Simulation summary

Calculations on SrMnBr4 (space group P2/m) with r²SCAN+U+rVV10 yield a largest atom-resolved magnetic moment of 4.59 Bohr magnetons, a saturation magnetic polarisation Js of 0.00 T and an energy change from FM to the most stable non-FM ordering of -1 meV per magnetic atom.
Calculations on MnO2 (space group C2/m) with r²SCAN+U (remark: the magnetic order is undecided) yield a largest atom-resolved magnetic moment of 2.71 Bohr magnetons, a saturation magnetic polarisation Js of 0.57 T and an energy change from FM to the most stable non-FM ordering of -5 meV per magnetic atom. Experimentally, MnO2 (rutile, P42/mnm) has an ordered moment of 2.34 μB (for Mn, neutron scattering).
With DFT-r2SCAN, we obtain for PdAuF5 (space group P-1) a largest atom-resolved magnetic moment of 1.25 Bohr magnetons, a saturation magnetic polarisation Js of 0.00 T and an energy change from FM to the most stable non-FM ordering of -135 meV per magnetic atom.
Calculations on Mg3MnTe4 (space group Pnma) with r²SCAN+rVV10 yield a largest atom-resolved magnetic moment of 4.41 Bohr magnetons, a saturation magnetic polarisation Js of 0.00 T and an energy change from FM to the most stable non-FM ordering of -2.5 meV per magnetic atom.
With DFT-r2SCAN, we obtain for Nb2Fe3Ga (space group P6_3/mmc) a largest atom-resolved magnetic moment of 2.41 Bohr magnetons, a saturation magnetic polarisation Js of 0.00 T, a Fermi-level spin polarization magnitude of 0.0 % and an energy change from FM to the most stable non-FM ordering of -34 meV per magnetic atom.
Calculations on Na3Ca2WO6 (space group C2/m) with r²SCAN+U yield a largest atom-resolved magnetic moment of 0.44 Bohr magnetons, a saturation magnetic polarisation Js of 0.00 T and an energy change from FM to the most stable non-FM ordering of -2 meV per magnetic atom.
Calculations on GdPt2Ge2 (space group P4/nmm) with DFT-r2SCAN yield a largest atom-resolved magnetic moment of 7.10 Bohr magnetons, a saturation magnetic polarisation Js of 0.00 T, a Fermi-level spin polarization magnitude of 0.0 % and an energy change from FM to the most stable non-FM ordering of -4 meV per magnetic atom.
Calculations on Mn5Se2S3 (space group R3m) with r²SCAN+rVV10 yield a largest atom-resolved magnetic moment of 4.15 Bohr magnetons, a saturation magnetic polarisation Js of 0.00 T and an energy change from FM to the most stable non-FM ordering of -179 meV per magnetic atom.
With r²SCAN+U, we obtain for FeAuF6 (space group I4/m) a largest atom-resolved magnetic moment of 3.90 Bohr magnetons, a saturation magnetic polarisation Js of 0.00 T and an energy change from FM to the most stable non-FM ordering of -4.8 meV per magnetic atom.
Calculations on Li7NiN2 (space group P3m1) with DFT-r2SCAN yield a largest atom-resolved magnetic moment of 0.67 Bohr magnetons and a Fermi-level spin polarization magnitude of 88 %.
With r²SCAN+rVV10, we obtain for RbCeTe2 (space group R-3m) a largest atom-resolved magnetic moment of 1.04 Bohr magnetons, a saturation magnetic polarisation Js of 0.00 T and an energy change from FM to the most stable non-FM ordering of -1 meV per magnetic atom.
With DFT-PBE, we obtain for Fe3Al (space group Pm-3n) a largest atom-resolved magnetic moment of 2.24 Bohr magnetons, a saturation magnetic polarisation Js of 1.55 T, a Fermi-level spin polarization magnitude of 14 % and an energy change from FM to the most stable non-FM ordering of 132 meV per magnetic atom. Experiment gives Fe3Al (D03, Fm-3m) an ordered moment of 1.46 μB (for Fe, 298 K, A site, neutron diffraction). Experiment gives Fe3Al (phase not stated) a saturation magnetisation of 1.4 T (13 wt% Al).